{"formula": "NiNb2O6", "sg": "P42/mnm", "case": "(001)-oriented surface, a half layer of NiO2 termination above NbO2, from the bulk band edges", "xc": "r2SCAN+U", "IP [eV]": 6.37}
{"formula": "MgScAlO4", "sg": "R3m", "case": "(11-20)-oriented surface, MgScAlO4 termination above MgScAlO4, from the bulk band edges", "xc": "DFT-r2SCAN", "IP [eV]": 5.92}
{"formula": "CoSc7I12", "sg": "R-3", "case": "(11-20)-oriented surface, I termination above I, I and Sc, from the bulk band edges", "xc": "DFT-HSE06", "IP [eV]": 4.63}
{"formula": "Mg2HgZnS4", "sg": "I-42m", "case": "(110)-oriented surface, S termination above 2 Mg, from the bulk band edges", "xc": "DFT-r2SCAN", "IP [eV]": 6.18}
{"formula": "Ag3AsSe3", "sg": "R3c", "case": "(11-20) surface, ending in Ag over AgSe, from the bulk band edges", "xc": "DFT-HSE06", "IP [eV]": 5.06}
{"formula": "ZrS2", "sg": "R-3m", "case": "(0001)-oriented surface, S termination above Zr, S and S, from the bulk band edges", "xc": "r2SCAN+rVV10", "IP [eV]": 6.59, "experimental value": "ZrS2 (P-3m1): ionisation energy = 6.9 eV (single crystal, (001) face, photoemission threshold)"}
{"formula": "In2SnTe", "sg": "I-42d", "case": "(101)-oriented surface, a half layer of In termination above Sn, from the bulk band edges", "xc": "DFT-HSE06", "IP [eV]": 4.47}
{"formula": "SrCaSe2", "sg": "R-3m", "case": "(21-34)-oriented surface, SrCaSe2 termination above SrCaSe2, from the bulk band edges", "xc": "r2SCAN+rVV10", "IP [eV]": 4.84}
{"formula": "BaZrSiO5", "sg": "C2/c", "case": "(100) surface, ending in O over O and BaZrSiO, from the bulk band edges", "xc": "DFT-r2SCAN", "IP [eV]": 6.18}
{"formula": "LiInW2O8", "sg": "C2/c", "case": "(110) surface, ending in O over O, from the bulk band edges", "xc": "DFT-HSE06", "IP [eV]": 9.71}
{"formula": "CuAs2", "sg": "P21/c", "case": "(10-1)-oriented surface, Cu termination above As, from the bulk band edges", "xc": "DFT-r2SCAN", "IP [eV]": 4.86}
{"formula": "CsH3P2O6", "sg": "P-1", "case": "(010)-oriented surface, a half layer of H2O2 termination above Cs (out of CsH) and O, from the bulk band edges", "xc": "DFT-r2SCAN", "IP [eV]": 5.70}
{"formula": "Ba2V2O7", "sg": "P-1", "case": "(001)-oriented surface, O termination above O and BaO2, from the bulk band edges", "xc": "DFT-r2SCAN", "IP [eV]": 6.18}
{"formula": "NbS2Cl2", "sg": "C2/m", "case": "(110)-oriented surface, Cl termination above S, from the bulk band edges", "xc": "r2SCAN+rVV10", "IP [eV]": 6.24}
{"formula": "vacancy-ordered double perovskite Rb2ZrCl6", "sg": "Fm-3m", "case": "(111)-oriented surface, RbCl3 termination above Zr, from the bulk band edges", "xc": "r2SCAN+rVV10", "IP [eV]": 7.15}
{"formula": "orthorhombic CaGe2O5", "case": "(201)-oriented surface, O termination above O and CaGe2O2, from the bulk band edges", "xc": "DFT-HSE06", "IP [eV]": 7.80}
{"formula": "SrV3O7", "sg": "Pnma", "case": "(110) surface, ending in O over V, from the bulk band edges", "xc": "DFT-HSE06", "IP [eV]": 6.44}
{"formula": "rock-salt KH", "case": "(210)-oriented surface, KH termination above KH, from the bulk band edges", "xc": "DFT-r2SCAN", "IP [eV]": 4.10}
{"formula": "Ba3GeO5", "sg": "I4/mcm", "case": "(100)-oriented surface, Ba termination above 2 O, from the bulk band edges", "xc": "DFT-HSE06", "IP [eV]": 4.10}
{"formula": "CaCr2O4", "sg": "Pnma", "case": "(101) surface, ending in O over O and Cr, from the bulk band edges", "xc": "r2SCAN+U", "IP [eV]": 5.90}
{"formula": "chalcopyrite ZnGeP2", "sg": "I-42d", "case": "(110) surface, ending in ZnGeP2 over ZnGeP2, from the bulk band edges", "xc": "DFT-HSE06", "IP [eV]": 5.68}
{"formula": "NiMn(SeO4)2", "sg": "P-3m1", "case": "(10-12)-oriented surface, O termination above 2 O, from the bulk band edges", "xc": "r2SCAN+U", "IP [eV]": 8.12}
{"formula": "Ba3MoO6", "sg": "C2/m", "case": "(11-1)-oriented surface, O termination above Ba, from the bulk band edges", "xc": "DFT-r2SCAN", "IP [eV]": 3.98}
{"formula": "Cu2Ga2Se3S", "sg": "C2", "case": "(11-1)-oriented surface, CuGaSeS termination above GaSe2, from the bulk band edges", "xc": "DFT-HSE06", "IP [eV]": 5.75}
{"formula": "NiFeO(PO4)", "sg": "Pnma", "case": "(100)-oriented surface, O termination above FeO2P, from the bulk band edges", "xc": "DFT-HSE06", "IP [eV]": 9.21}
{"formula": "marcasite-type NiSe2", "sg": "Pnnm", "case": "(110) surface, ending in Se over Se and 2 Ni, from the bulk band edges", "xc": "DFT-r2SCAN", "IP [eV]": 5.80}
{"formula": "Sr2IrO5", "sg": "Pnma", "case": "(100)-oriented surface, SrO2 (out of SrIrO2) termination above O, Ir (out of SrIrO2) and O, from the bulk band edges", "xc": "DFT-r2SCAN", "IP [eV]": 5.06}
{"formula": "WS2", "sg": "P-6m2", "case": "(0001)-oriented surface, S termination above W, from the bulk band edges", "xc": "r2SCAN+rVV10", "IP [eV]": 5.53, "experimental value": "WS2 (R3m): ionisation energy = 5.74 eV (film, 1 layer)"}
{"formula": "Li2CuW2O8", "sg": "P-1", "case": "(2-10)-oriented surface, O (out of CuO4) termination above Li (out of LiO2), 2 O (out of LiO2), W, CuO3 (out of CuO4) and W, from the bulk band edges", "xc": "DFT-HSE06", "IP [eV]": 8.46}
{"formula": "SrB4S7", "sg": "Pmn21", "case": "(110)-oriented surface, B termination above S, from the bulk band edges", "xc": "DFT-r2SCAN", "IP [eV]": 6.34}
{"formula": "RbOH", "sg": "Cmc21", "case": "(130)-oriented surface, RbH termination above O, from the bulk band edges", "xc": "DFT-r2SCAN", "IP [eV]": 3.51}
{"formula": "BaMg2Sb2", "sg": "I4/mmm", "case": "(001) surface, ending in half a plane of Ba over Sb, from the bulk band edges", "xc": "DFT-HSE06", "IP [eV]": 2.21}